{"formula": "tetragonal Zn₃BeO₄", "sg": "I-42m", "case": "Au-for-Zn substitution (Au(Zn))", "xc": "r2SCAN, against HSE06's band edges", "defect's donor level, below the conduction-band bottom [eV]": 2.27, "defect's acceptor level, above the valence-band top [eV]": 2.06, "defect's deepest level, from the nearer band edge [eV]": 1.33}
{"formula": "(30-31)-oriented hexagonal CeCuIn surface", "sg": "P-62m", "xc": "r2SCAN", "surface energy [J/m²]": 1.11}
{"formula": "orthorhombic GdCd₅", "sg": "Cmmm", "xc": "r2SCAN", "energy of formation [eV per atom]": -0.19}
{"formula": "CsRe(PO4)2", "sg": "P-3", "case": "neutral O vacancy", "xc": "r2SCAN", "change of the net moment by a vacancy [μB]": 0.00}
{"formula": "(11-20)-oriented hexagonal YRh₂ surface", "sg": "P6₃/mmc", "xc": "r2SCAN+rVV10", "surface energy [J/m²]": 2.20}
{"formula": "orthorhombic AgBi₃", "sg": "Imm2", "xc": "r2SCAN+rVV10", "net moment [μB per atom]": 0.00}
{"formula": "orthorhombic Na₂CdTe₂", "sg": "Ibam", "xc": "r2SCAN+rVV10", "net moment [μB per atom]": 0.00}
{"formula": "triclinic MoSb₂O₆", "sg": "P-1", "xc": "DD-RSH-CAM with spin-orbit coupling", "calculated excess of the least direct gap over the band gap by DD-RSH-CAM [eV]": 0.00}
{"formula": "orthorhombic tetraindium tritelluride (In₄Te₃)", "sg": "Pnnm", "case": "Be interstitial (Beᵢ)", "xc": "the study of a defect (r2SCAN+rVV10, against HSE06's band edges)", "defect's formation energy in mid-gap, under the growth that favours it [eV]": 0.55, "interstitial's formation energy in mid-gap, from its element [eV]": 0.51}
{"formula": "Magnéli phase V₅O₉", "xc": "HSE06", "volume [Å³ per atom]": 10.1, "lab value": "volume = 10.09 Å³/atom (diffraction)"}
{"formula": "rhombohedral Ba₁₆NiGe₁₆Si₁₅", "sg": "R3", "xc": "r2SCAN", "energy of formation [eV per atom]": -0.50}
{"formula": "(01-18)-oriented rhombohedral La₄N₃ surface", "sg": "R-3m", "xc": "rev-vdW-DF2", "work function [eV]": 2.49}
{"formula": "rhombohedral Sc₂MnNi₃", "sg": "R-3m", "xc": "r2SCAN", "volume [Å³ per atom]": 14.2}
{"formula": "hexagonal Ca₂CuZn₂P₃", "sg": "P6₃/mmc", "xc": "r2SCAN+rVV10", "density [g/cm³]": 4.12, "energy above competing phases [meV/atom]": -1, "cohesive energy [eV/atom]": 3.73}
{"formula": "monoclinic Zn₃Al₂Se₆", "sg": "C2", "xc": "a calculation of effective masses (r2SCAN on HSE06's structure, without spin-orbit coupling)", "density-of-states mass of the electrons [mₑ]": 0.18, "density-of-states mass of the holes [mₑ]": 5.73, "mean hole mass [mₑ]": 1.91, "electrons' least distance to the next band, among the states near their edge [eV]": 0.79, "electron mass in the lightest direction [mₑ]": 0.18, "electron mass in the heaviest direction [mₑ]": 0.19}
{"formula": "hexagonal Sc₃PdAl₃Ge₂", "sg": "P-62m", "xc": "r2SCAN", "density [g/cm³]": 4.94, "energy above competing phases [meV/atom]": -37, "cohesive energy [eV/atom]": 4.70, "states at Fermi level [per eV per atom]": 0.42}